Computed values

Crystal; Space group; Method; Remark; Net moment [μB/atom]; experiment
hexagonal MnPtGa; P63/mmc; r²SCAN; -; 1.36; net moment 1.1 μB/atom (saturated by a field of about 0.5 T along c, from 2 to 50 K, by magnetometry, on a single crystal)
monoclinic Rb2Cu9CdV6O26; Pm; r2SCAN+U; the magnetic order is undecided; 0.02; -
(S8)3(AsI3); R3m; r2SCAN+rVV10; -; 0.00; -
cubic ordered ZnTe0.875S0.125; F-43m; r2SCAN+rVV10; -; 0.00; -
monoclinic Rb3FeO3; C2/m; r²SCAN; -; 0.00; -
monoclinic Pb2Ti4O9F2; C2/m; r2SCAN+rVV10; -; 0.00; -
orthorhombic Ba5As2O2; Ima2; r2SCAN+rVV10; -; 0.00; -
rhombohedral MgVO2; R-3m; r2SCAN+U; -; 0.00; -
LiSnS2; R-3m; r2SCAN+rVV10; -; 0.00; -
trigonal ordered HgTe0.2S0.8; P3m1; r2SCAN+rVV10; -; 0.00; -
tetragonal Zn2VO4; P4122; r2SCAN+rVV10; the magnetic order is undecided; 0.14; -
Sr3CrSe5; P63/mcm; r²SCAN; -; 0.00; -
orthorhombic ScHfSi2; Amm2; r²SCAN; -; 0.00; -
cubic Re3Fe; Pm-3m; r²SCAN; -; 0.42; -
hexagonal Zr6ZnSn; P-6m2; r²SCAN; -; 0.00; -
rhombohedral InSbTe3; R3m; r2SCAN+rVV10; -; 0.00; -
monoclinic BiIrO4; P21/c; r²SCAN; the magnetic order is undecided; 0.00; -
orthorhombic CaNiGa2; Cmcm; r²SCAN; -; 0.00; -
tetragonal Sc4FeAl3; P4/mmm; r²SCAN; the magnetic order is undecided; 0.12; -
tetragonal CaGa6; P4/mmm; r²SCAN; -; 0.00; -
orthorhombic Y3MgN; Imma; r²SCAN; -; 0.00; -
monoclinic C2Cl4F2; P21/c; rev-vdW-DF2; -; 0.00; -
monoclinic Na3YCl6; P21/c; r²SCAN; -; 0.00; -
InGeTe; R-3m; r²SCAN; -; 0.00; -
chalcopyrite MgSiAs2; I-42d; r2SCAN+rVV10; -; 0.00; -
cubic Cu6FeO8; Fm-3m; r2SCAN+U; the magnetic order is undecided; 0.27; -
orthorhombic Fe2GaO2(BO3); Pbam; r2SCAN+U; the magnetic order is undecided; 0.44; -
tetragonal In2TeS2; I41md; r2SCAN+rVV10; -; 0.00; -
Fe2TiO5; Cmcm; r2SCAN+U; -; 0.00; -
ZrW3N4; Pm-3m; r²SCAN; -; 0.00; -
calcite-type VBO3; -; r²SCAN; -; 0.40; net moment 0.362 μB/atom (from static magnetisation)
monoclinic AgGaTeS; Cc; r2SCAN+rVV10; -; 0.00; -